DFT results

ordered W0.5Mo0.5S1.5Se0.5 [Cm], freestanding sheet, 2 layers by PBE+D3(BJ) -> electron effective mass 0.67 m_0
O4SiTi [P2], Ti-site Sb (site 2 of 2), 1 in 6 by r2SCAN0 (remark: doubtful) -> calculated largest energy gap near the Fermi level 3.009 eV
Al2As3Ga [P3m1], Ga-site Mg, 1 in 4 by HSE (remark: doubtful: the k-mesh, or the interpolation on it, may be too coarse) -> calculated largest energy gap near the Fermi level 1.875 eV, cell spin magnetic moment 0.000 μB
CeNi2GaAs [I4mm], (100) surface, 4.1 Å film by GGA-PBEsol -> electron work function 4.02 eV
WC-type MoN [P-6m2], (11-20) facet, 7.1 Å film by r²SCAN (remark: doubtful: it includes the strain energy of another functional's geometry) -> specific surface energy 2.11 J/m2
CoNiSi2 [Pmn21], (100) facet, 6.3 Å film by GGA-PBE -> specific surface energy 1.98 J/m2
Mo2Te3S [Cm], sheet, 1 layer by rVV10 -> E_f -0.25 eV atom⁻¹
ordered Sn0.5Ge0.25Si0.25O2 [C2/m] by GGA-PBE -> calculated largest energy gap near the Fermi level 1.114 eV, calculated electronic gap between occupied and empty levels 1.114 eV
ordered InAs0.25P0.25Sb0.5 [Pm] by PET-OMat-S+D3(BJ) (machine-learned potential) -> K0 48 GPa
ordered W0.5Mo0.5S2 [Pmma], freestanding sheet, 2 layers by HSE06@PBE -> conduction band minimum below the vacuum level 3.78 eV
O9RuSr3Zr2 [P-3m1] by GGA-PBEsol -> elastic stiffness c13 127.7 GPa, elastic stiffness c33 262.8 GPa, elastic stiffness c44 111.0 GPa, maximum zone-centre vibrational frequency of the computational cell 835.7 1/cm, largest atomic spin magnetic moment 1.054 μB, Poisson's ratio (Hill) 0.284
CdMg5 [P-62m] by PET-MAD-S 1.6 (machine-learned potential) -> E_f -0.04 eV atom⁻¹
pyrite-type PdS2 by GGA-PBE -> volume 17.7 Å^3/atom; vs expt.: PdS2 (Pbca): volume 18.99 Å³/atom (diffraction)
orthorhombic PtSi [Pnma], (100) facet, 13.9 Å film by r²SCAN -> mean NN distance 2.389 angstrom, slab thickness d between the centres of the outermost atoms 13.11 angstrom, shortest interatomic distance 2.334 angstrom
In [R-3m], (10-10) surface, 9.3 Å film by GGA-PBE -> specific surface energy 0.34 J/m2; vs expt.: In (I4/mmm): mean surface energy 0.6 J/m²
Al2NP [R-3m], (11-20) surface, 6.3 Å film by GGA-PBEsol -> electron work function 4.44 eV
As5Ga6P [P3m1], Ga-site Si (site 4 of 6), 1 in 18 by PET-OMat-S+D3(BJ) (machine-learned potential) -> substitutional energy 1.08 eV
ordered Hf0.25Ti0.5Zr0.25O2 [P422] by r²SCAN (remark: doubtful: the cell and its end members may not have kept one structure) -> alloy formation enthalpy from the P-42m parent compounds Hf3ZrO8 and Ti3ZrO8 -44.61 meV per atom
FeNiB2 [Amm2], (010) surface, 8.4 Å film by BLYP (remark: doubtful: it includes the strain energy of another functional's geometry) -> specific surface energy 2.15 J/m2
wurtzite CuCl [P63mc], (10-10) surface, 6.4 Å film by GGA-PBEsol -> ionization energy 5.08 eV
Na6TlBi [R-3m], neutral Bi vacancy, 32-atom cell by DFT-LDA -> N(E) within ~0.4 eV of EF 0.405 states/eV per atom
Cl2Zn [R-3m], freestanding sheet, 1 layer by RPBE+D3+U -> conduction band minimum below the vacuum level 2.76 eV
ilmenite NiO3Ti, neutral Ni-site vacancy, 40-atom cell by GGA-PBE -> avg. 1NN radial relaxation around the defect (+ outward, − inward) 0.123 angstrom, largest displacement of a host atom 0.173 angstrom
Bi3SbSe2Te4, neutral antisite Te on the Bi sublattice (site 2 of 3) in a sheet, 20-atom cell by GGA-PBE (remark: doubtful) -> electron work function 4.68 eV
ordered Ga0.5Al0.5Sb0.75As0.25 [R3m] by PET-MAD-S 1.6 (machine-learned potential) -> E_f -0.30 eV atom⁻¹
AlCu [R-3m] by AM05 (remark: doubtful: it includes the strain energy of another functional's geometry) -> E_f -0.09 eV atom⁻¹; vs expt.: AlCu (C2/m): formation enthalpy -9.8 kcal/mol (298 K)
CaScPt4 [F-43m], neutral Pt-on-Sc antisite, 24-atom cell by SCAN -> N(E) within ~0.4 eV of EF 0.614 states/eV per atom
GaSb [P4/nmm] by DFT-LDA -> calculated band gap Eg 0.00 eV; vs expt.: GaSb (zincblende, F-43m): band gap 0.73 eV (300 K)
AuS2Y [P3m1], (11-20) facet, 8.8 Å film by revPBE -> ionization energy 4.12 eV
Bi2Te3 [R-3m], freestanding sheet, 2 layers by PBE+D3(BJ) -> ionization energy 4.96 eV; vs expt.: Bi2Te3 (R-3m): ionisation energy 5.3 eV (photoemission threshold)
InN4Sc2Y [C2/m] by GGA-PBEsol -> E_f -1.43 eV atom⁻¹
GeI2Y2 [R-3m], neutral I-site vacancy, 35-atom cell, from the pure elements by DFT-LDA (remark: doubtful: it includes the strain energy of another functional's geometry) -> defect formation energy 3.30 eV